First-principles data

1. Mg2CdZnS4 in Pm: MACE-MPA-0 (machine-learned potential) (remark: without LO-TO splitting) highest zone-center phonon 327 cm-1
2. Zn2Cd2S3Se in Pm: Stillinger-Weber (force field) (remark: without LO-TO splitting) highest zone-center phonon 434 cm-1
3. Al2Ga2GeO8 in C2/m: r²SCAN (remark: without LO-TO splitting) highest zone-center phonon 888 cm-1
4. Zn4SSe2Te in Cm: PET-OMAD-S (machine-learned potential) (remark: without LO-TO splitting) highest zone-center phonon 299 cm-1
5. lonsdaleite (carbon) in P63/mmc: GFN1-xTB (tight binding) (remark: without LO-TO splitting) highest zone-center phonon 1330 cm-1 [experiment: C (diamond, Fd-3m): highest zone-centre phonon = 1332 cm⁻¹ (single crystal, Raman)]
6. GaCuOS in P3m1: MACE-MPA-0 (machine-learned potential) (remark: without LO-TO splitting) highest zone-center phonon 376 cm-1
7. BaSnS2 in P21/c: GGA-PBEsol (remark: without LO-TO splitting) highest zone-center phonon 276 cm-1
8. CsNbO3 in Amm2: MACE-MPA-0 (machine-learned potential) (remark: without LO-TO splitting) highest zone-center phonon 833 cm-1
9. Sn2GeSi in Pmm2, +1% biaxial strain in the (001) plane: GGA-PBE (remark: without LO-TO splitting) highest zone-center phonon 323 cm-1
10. B2 NiGa in Pm-3m: GGA-PBE (remark: without LO-TO splitting) highest zone-center phonon 199 cm-1
11. InSc5N6 in P4/mmm: vdW-DF-cx (remark: without LO-TO splitting) highest zone-center phonon 643 cm-1
12. Ge2SSe, atomically thin sheet, uniaxial Δa/a0 = +4%, with a the shortest lattice vector: CHGNet 0.3.0 (machine-learned potential) (remark: doubtful: it relaxed to a cell whose proportions differ from the given one's by over 8%; without LO-TO splitting) highest zone-center phonon 218 cm-1
13. CsPbBr2I in P4/mmm, -0.8% biaxial strain in the (100) plane: PET-OMat-S (machine-learned potential) (remark: without LO-TO splitting) highest zone-center phonon 80 cm-1
14. anatase titania in I41/amd, under uniaxial strain of +1% in the [110] direction: GFN1-xTB (tight binding) (remark: without LO-TO splitting) highest zone-center phonon 533 cm-1 [experiment: unstrained TiO2 (anatase, I41/amd): highest zone-centre phonon = 639 cm⁻¹ (powder, Raman)]
15. ZrAl2BaO6 in R32: rigid-ion Morse (force field) (remark: without LO-TO splitting) highest zone-center phonon 866 cm-1
16. Co2GeSi in P21, +2.4% uniaxial strain along [001]: r²SCAN (remark: without LO-TO splitting) highest zone-center phonon 418 cm-1
17. cubic strontium titanium oxide, +1.6% [111] uniaxial strain, lateral dimensions fixed: GGA-PBEsol (remark: without LO-TO splitting) highest zone-center phonon 525 cm-1 [experiment: unstrained SrTiO3 (cubic perovskite, Pm-3m): highest zone-centre phonon = 546 cm⁻¹ (earlier experimental reports)]
18. NaCl-type tin antimonide: GGA-PBE (remark: without LO-TO splitting) highest zone-center phonon 73 cm-1
19. potassium lutetium sulfide in R-3m: r²SCAN (remark: without LO-TO splitting) highest zone-center phonon 286 cm-1 [experiment: highest zone-centre phonon = 287 cm⁻¹ (single crystal, 300 K, Raman)]
20. Tl3AsO3 in R3m: GGA-PBEsol (remark: without LO-TO splitting) highest zone-center phonon 635 cm-1
21. InBAs2 in P-4m2, biaxially strained by +1.5% in the (001) plane: GGA-PBE (remark: without LO-TO splitting) highest zone-center phonon 549 cm-1
22. 4H-carborundum in P63mc, under an applied pressure of 5 GPa: GFN1-xTB (tight binding) (remark: without LO-TO splitting) highest zone-center phonon 784 cm-1 [experiment: SiC (3C (zinc blende), F-43m) at ambient pressure: highest zone-centre phonon = 797.5 cm⁻¹ (292 K, FTIR reflectance)]
23. marcasite-type iron diselenide in Pnnm, (010) plane strained biaxially by +2%, remaining dimensions unchanged: GGA-PBE (remark: without LO-TO splitting) highest zone-center phonon 288 cm-1
24. AgPdMg2 in P4/mmm: GGA-PBEsol (remark: without LO-TO splitting) highest zone-center phonon 286 cm-1
25. Ru7Nb5TaTi in Amm2: GGA-PBE (remark: without LO-TO splitting) highest zone-center phonon 264 cm-1
26. Pb2TlIr2 in P-3m1: GGA-PBEsol (remark: without LO-TO splitting) highest zone-center phonon 148 cm-1
27. MoTaSe4 in P-6m2: PBE+D3(BJ) (remark: without LO-TO splitting) highest zone-center phonon 335 cm-1
28. SnSi5 in P3m1, +1% biaxial strain in the (0001) plane, other dimensions held: GGA-PBE (remark: without LO-TO splitting) highest zone-center phonon 472 cm-1
29. Zn2CdMg2S5 in R3m: MACE-MPA-0 (machine-learned potential) (remark: without LO-TO splitting) highest zone-center phonon 374 cm-1
30. Sr2GeCrO6 in P-3m1: SevenNet-l3i5 (machine-learned potential) (remark: without LO-TO splitting) highest zone-center phonon 619 cm-1
31. AlGaP2 in R3m, biaxially strained by +4.5% in the (0001) plane: GGA-PBEsol (remark: without LO-TO splitting) highest zone-center phonon 417 cm-1
32. Hf2SiNb2N5 in Immm: SevenNet-0 (machine-learned potential) (remark: without LO-TO splitting) highest zone-center phonon 574 cm-1